Calculated properties

r2SCAN+rVV10 predicts that the Ac2BaGeSe2 (0 1 3) surface [Pmma, No. 51] has an E_vac − EF of 3.0 eV.
PBEsol predicts that cubic samarium(III) oxide has an E_form of -3.5 eV per atom. As measured, it has a formation enthalpy of -1827.4 kJ/mol (cubic, 298 K).
derived from HSE06, and from the study of self-trapping (r2SCAN, with the carrier's self-interaction removed), with any spin-orbit correction predicts that DySbO3 [Pnma] (remark: 4f levels left out) has a theoretical bandgap with any SOC correction, minus the depth of the hole polaron level of 2.39 eV.
r2SCAN gives orthorhombic niobyl phosphate a modulus of rigidity of 48 GPa and a tensile modulus of 114 GPa.
DD-r2SCANH with spin-orbit coupling gives AlNb3(PO4)6 [R3] an excess of the smallest direct bandgap over the fundamental bandgap at the DD-r2SCANH level of 0.04 eV.
r2SCAN+rVV10 gives silver at an interstitial site in Cd35HgSe8Te28 [P-4m2, No. 115] (remark: may include the filling of a band) an Eb of one added Ag atom of 0.22 eV.
PBEsol gives Ce3La6N10 [C2/m, No. 12] a mean atomic volume of 18 Å3/atom.
HSEsol gives Al2AsSb [I-42d, No. 122] a theoretical minimum direct band gap of 1.74 eV, a theoretical electronic band gap Eg with SOC included of 1.59 eV, a density of 4.09 g/cm^3 and an energy above the lowest-energy combination of other phases of 17 meV atom⁻¹.
HSE06 predicts that PbSn3Te4 [Pm-3m, No. 221] has a theoretical minimum direct band gap of 0.21 eV.
r2SCAN predicts that the GeSi3Ti2 (0 0 1) surface [Amm2, No. 38] (remark: on the Si side of (001), next to Si and Ti) has a final-state energy for H2 dissociation onto adjacent sites (r2SCAN) of 0.42 eV.
r2SCAN+rVV10 gives CsCuHgS4Sn [C2, No. 5] an E_form of -0.6 eV per atom.
r2SCAN predicts that gallium orthovanadate [C222_1, No. 20] has a density of 2.80 g/cm^3, an energy above the lowest-energy combination of other phases of 36 meV atom⁻¹ and a cohesive energy of the solid of 5.44 eV per atom.
a Pourbaix diagram (r2SCAN, with tabulated energies of ions and oxides) gives SrZr2CN2 [P-3m1] (pH: 1) a thermodynamic driving force for aqueous decomposition at pH 1 and a potential of 0.3 V of 2.47 eV per atom, a proportion of atoms other than O and H forming aqueous or gaseous species at 0.3 V and pH 1 of 67 % and a volume ratio of oxygen-containing solid products to the parent phase at pH 1 and 0.3 V of 0.8.
r2SCAN gives the Ga4O16Ti7 (10-17) surface [R-3m, No. 166] a specific surface energy of 0.7 J/m².
r2SCAN+rVV10 gives Al2AsCs2RbSe3 [Pnma, No. 62] an E_form of -1.2 eV per atom.
HSE06 gives In2TeS4 [I4/m] a theoretical minimum direct band gap of 2.71 eV.